GaAlNP (P3m1)
functional: PET-OMat-S (machine-learned potential)
volume: 15 Å³ per atom

Fe2Co3Ni3 (P-4m2), +2.25% biaxial strain in the (001) plane
functional: PBE
density of states within about 0.2 eV of the Fermi level: 0.698 states/eV per atom
spin polarisation near the Fermi level: -54.37 %
largest spin moment on one atom: 2.892 μB

TiNb2MoN4 (P-3m1), -1% biaxial strain in the (0001) plane
functional: rev-vdW-DF2
density of states within about 0.2 eV of the Fermi level: 0.377 states/eV per atom

NaCl-type YSb
functional: PBE
bulk modulus: 61 GPa
expt.: bulk modulus = 58 GPa (synchrotron powder X-ray diffraction under pressure)

NbVN2 (P-6m2, hexagonal)
functional: LDA
density of states within about 0.4 eV of the Fermi level: 0.336 states/eV per atom

Fe4Pd (I4/mmm), on the lattice of Fe4Ni
functional: revPBE
magnetic moment: 2.1 μB per atom

AuSbS2 (R3m, rhombohedral)
functional: vdW-DF
calculated smallest direct gap: 0.342 eV

In3Ga2P5 (I-4m2), +1.2% uniaxial strain along [100]
functional: GFN1-xTB (tight binding)
energy relative to the unstrained cell: 0.903 meV/atom
uniaxial stress, positive in tension: 0.982 GPa

MgZn5STe5 (P3m1), on the lattice of CdZn5STe5
functional: TASK
calculated band gap: 1.9 eV

TiSi3O8 (C2, monoclinic), under 9 GPa pressure
functional: PBEsol
calculated band gap: 4.1 eV

W3Co3SnGeSi2 (Pm)
functional: r²SCAN
density of states within about 0.2 eV of the Fermi level: 0.557 states/eV per atom

WCoGe (P-62m, hexagonal), NSP calculation
functional: r²SCAN
remark: doubtful: it includes the strain energy of another functional's geometry
energy relative to the ferromagnetic start: 131.0 meV per Co atom

InGa2AlAs4 (Pm, monoclinic), +2.4% uniaxial deformation along [010]
functional: PBEsol
longest distance from As to its first shell of neighbours: 2.622 Å
mean transverse strain: -0.609 %

TaNbS2Se2, two-dimensional (2D) nanosheet
functional: PBEsol
work function: 5.0 eV

ZrNBr, two-dimensional (2D) nanosheet, +2% equibiaxial in-plane strain
functional: SevenNet-l3i5+D3(BJ) (machine-learned potential)
remark: without LO-TO splitting
highest zone-center phonon: 580 cm⁻¹

AgCuIn (P3m1)
functional: PBE
formation energy: 0.1 eV per atom